Simulation summary

Ba$_2$CuAs$_2$O$_8$ (C2/m) by r2SCAN+U -> average volume per atom 17 Å3/atom
titanium palladium germanide Ti$_6$PdGe$_2$ (P$\bar{6}$2m) by DFT-r2SCAN -> average volume per atom 16 Å3/atom
thallium uranium sulfide Tl$_2$U$_3$S$_8$ (C2/m) by r2SCAN+rVV10 -> average volume per atom 30 Å3/atom
Y-Mg-Au-Zn compound Y$_4$MgAuZn$_2$ (R$\bar{3}$m) by DFT-r2SCAN -> average volume per atom 24 Å3/atom
Ba2MgS3 (Pnma) by r2SCAN+rVV10 -> average volume per atom 28 Å3/atom
Ti-Nb-Pd compound Ti$_5$NbPd$_4$ (P4/mmm) by DFT-r2SCAN -> average volume per atom 16 Å3/atom
lanthanum gallium germanide La$_2$Ga$_3$Ge (Fmmm) by DFT-r2SCAN -> average volume per atom 24 Å3/atom
La-Fe-Ga compound LaFe$_2$Ga$_8$ (Pbam) by DFT-r2SCAN -> average volume per atom 17 Å3/atom
Ba-Pt-Cu-Zn compound Ba$_2$PtCuZn$_6$ (R$\bar{3}$m) by DFT-r2SCAN -> average volume per atom 22 Å3/atom
Ta-Pd-Cu compound TaPdCu$_4$ (F$\bar{4}$3m) by DFT-r2SCAN -> average volume per atom 13 Å3/atom
holmium iron germanide HoFeGe$_2$ (P2$_1$/m) by DFT-r2SCAN -> average volume per atom 18 Å3/atom
TaMnGe (P-62m) by DFT-r2SCAN -> average volume per atom 15 Å3/atom
MoCs$_2$C$_2$O$_4$S$_5$ (Pna2$_1$) by DFT-r2SCAN -> average volume per atom 23 Å3/atom; vs observed: volume 22.09 Å³/atom (diffraction)
LiBa2CuP2 (P-6m2) by DFT-r2SCAN -> average volume per atom 24 Å3/atom
Ti$_8$C$_4$N (R$\bar{3}$m) by DFT-r2SCAN -> average volume per atom 12 Å3/atom
potassium lithium tin selenide KLiSnSe$_2$ (C2/m) by r2SCAN+rVV10 -> average volume per atom 28 Å3/atom
GaNbS2 (P-6m2) by DFT-r2SCAN -> average volume per atom 20 Å3/atom
scandium cobalt antimonide Sc$_5$Co$_2$Sb (I4/mcm) by DFT-r2SCAN -> average volume per atom 20 Å3/atom
lanthanum tungsten nitride La$_2$WN$_3$ (Immm) by DFT-r2SCAN -> average volume per atom 16 Å3/atom
ZnCaSbH (P3m1) by DFT-r2SCAN -> average volume per atom 20 Å3/atom
Sc-Ga-Sn compound Sc$_4$Ga$_3$Sn (Imm2) by DFT-r2SCAN -> average volume per atom 21 Å3/atom
C4H6N4O8 (P-1) by r2SCAN+rVV10 -> average volume per atom 10 Å3/atom; vs observed: volume 10.52 Å³/atom (297 K, diffraction)
calcium cobalt gold nitride Ca$_2$CoAuN (P4/mmm) by DFT-r2SCAN -> average volume per atom 18 Å3/atom
thallium titanium chloride Tl$_2$TiCl$_5$ (Pmmm) by r2SCAN+U+rVV10 -> average volume per atom 29 Å3/atom